Calculated properties

Hg2SiSe4 [I-42m], temperature: 300
functional: DFT-HSE06
component of the lattice thermal conductivity tensor along c at 300 K (DFT-HSE06, BTE): 1.08 W/(m·K)

triclinic TaBiO4, temperature: 300
functional: DFT-HSE06
component of the lattice thermal conductivity tensor along c at 300 K (DFT-HSE06, BTE): 2.19 W/(m·K)

olivine-type GaYCaO4 [Pnma], temperature: 300
functional: DFT-HSE06
component of the lattice thermal conductivity tensor along c at 300 K (DFT-HSE06, BTE): 9.43 W/(m·K)

BaAu2GeSe4 [I222], temperature: 300
functional: DFT-HSE06
component of the lattice thermal conductivity tensor along c at 300 K (DFT-HSE06, BTE): 0.60 W/(m·K)

kesterite-type ZnCu2SiTe4, temperature: 300
functional: DFT-HSE06
component of the lattice thermal conductivity tensor along c at 300 K (DFT-HSE06, BTE): 6.33 W/(m·K)

stannite-type ZnCu2GeSe4, temperature: 300
functional: DFT-HSE06
component of the lattice thermal conductivity tensor along c at 300 K (DFT-HSE06, BTE): 5.35 W/(m·K)
measured: ZnCu2GeSe4 (phase not stated): thermal conductivity = 3.21 W/(m K) (300 K)

AlYGeO5 [Pbam], temperature: 300
functional: DFT-HSE06
component of the lattice thermal conductivity tensor along c at 300 K (DFT-HSE06, BTE): 11.40 W/(m·K)

SnZn2SiP4 [I-4], temperature: 300
functional: DFT-HSE06
component of the lattice thermal conductivity tensor along c at 300 K (DFT-HSE06, BTE): 25.61 W/(m·K)

ZrSnO4 [Cmmm], temperature: 300
functional: DFT-HSE06
component of the lattice thermal conductivity tensor along c at 300 K (DFT-HSE06, BTE): 40.23 W/(m·K)

Ca3SrO4 [C2/m], temperature: 300
functional: DFT-HSE06
component of the lattice thermal conductivity tensor along c at 300 K (DFT-HSE06, BTE): 6.28 W/(m·K)

BeZn3S4 [R3m], temperature: 300
functional: DFT-HSE06
component of the lattice thermal conductivity tensor along c at 300 K (DFT-HSE06, BTE): 15.87 W/(m·K)

CdCu2SiTe2Se2 [Fmm2], temperature: 300
functional: DFT-HSE06
component of the lattice thermal conductivity tensor along c at 300 K (DFT-HSE06, BTE): 2.63 W/(m·K)

MgMoN2 [P63/mmc], temperature: 300
functional: DFT-HSE06
component of the lattice thermal conductivity tensor along c at 300 K (DFT-HSE06, BTE): 31.78 W/(m·K)

YSbO4 [P-1], temperature: 300
functional: DFT-HSE06
component of the lattice thermal conductivity tensor along c at 300 K (DFT-HSE06, BTE): 4.37 W/(m·K)

In2CuAsTe2 [I-4m2], temperature: 300
functional: DFT-HSE06
component of the lattice thermal conductivity tensor along c at 300 K (DFT-HSE06, BTE): 5.91 W/(m·K)

MoSc2O6 [P321], temperature: 300
functional: DFT-HSE06
component of the lattice thermal conductivity tensor along c at 300 K (DFT-HSE06, BTE): 2.76 W/(m·K)

InMg2CuSe4 [I-42m], temperature: 300
functional: DFT-HSE06
component of the lattice thermal conductivity tensor along c at 300 K (DFT-HSE06, BTE): 5.72 W/(m·K)

TaGaSrO5 [C2/c], temperature: 300
functional: DFT-HSE06
component of the lattice thermal conductivity tensor along c at 300 K (DFT-HSE06, BTE): 4.64 W/(m·K)

Cd5Te4S [I-4], temperature: 300
functional: DFT-HSE06
component of the lattice thermal conductivity tensor along c at 300 K (DFT-HSE06, BTE): 4.45 W/(m·K)
ΔκL/κL from natural to isotopically pure composition (HSE06, 300 K): 0.91 %

beta-Li2TiO3 [C2/c], temperature: 300
functional: DFT-HSE06
component of the lattice thermal conductivity tensor along c at 300 K (DFT-HSE06, BTE): 2.05 W/(m·K)
measured: thermal conductivity = 3 W/(m K) (polycrystal, 300 K, laser flash diffusivity and heat capacity)

NiAs-type MgSe, temperature: 300
functional: DFT-HSE06
component of the lattice thermal conductivity tensor along c at 300 K (DFT-HSE06, BTE): 5.85 W/(m·K)

B3 BeS, temperature: 300
functional: DFT-HSE06
component of the lattice thermal conductivity tensor along c at 300 K (DFT-HSE06, BTE): 168.79 W/(m·K)

Ga4GeSb2Te [I-42m], temperature: 300, grain: 2
functional: DFT-HSE06
component of the lattice thermal conductivity tensor along c at 300 K (DFT-HSE06, BTE): 12.04 W/(m·K)

orthorhombic CaGeO3 perovskite, temperature: 300
functional: DFT-HSE06
component of the lattice thermal conductivity tensor along c at 300 K (DFT-HSE06, BTE): 9.44 W/(m·K)

Y2O2Se [P-3m1], temperature: 300
functional: DFT-HSE06
component of the lattice thermal conductivity tensor along c at 300 K (DFT-HSE06, BTE): 12.86 W/(m·K)

RhAs2 [P21/c], temperature: 300
functional: DFT-HSE06
component of the lattice thermal conductivity tensor along c at 300 K (DFT-HSE06, BTE): 34.67 W/(m·K)

Zr3MgLa2Sr2O12 [P1], temperature: 300
functional: DFT-HSE06
component of the lattice thermal conductivity tensor along c at 300 K (DFT-HSE06, BTE): 3.14 W/(m·K)

YNbN2 [P63/mmc], temperature: 300
functional: DFT-HSE06
component of the lattice thermal conductivity tensor along c at 300 K (DFT-HSE06, BTE): 64.27 W/(m·K)

ilmenite-type LiAsO3, temperature: 300
functional: HSE06+D3
component of the lattice thermal conductivity tensor along c at 300 K (DFT-HSE06, BTE): 9.44 W/(m·K)

In2GeSe [I-42d], temperature: 300
functional: DFT-HSE06
component of the lattice thermal conductivity tensor along c at 300 K (DFT-HSE06, BTE): 5.61 W/(m·K)

chalcopyrite AlAgS2 [I-42d], temperature: 300
functional: DFT-HSE06
component of the lattice thermal conductivity tensor along c at 300 K (DFT-HSE06, BTE): 1.37 W/(m·K)

scheelite-type WSrO4, temperature: 300
functional: DFT-HSE06
component of the lattice thermal conductivity tensor along c at 300 K (DFT-HSE06, BTE): 2.51 W/(m·K)
measured: thermal conductivity = 2.95 W/(m K) (along c, at 303 K, by the laser flash method, on a single crystal)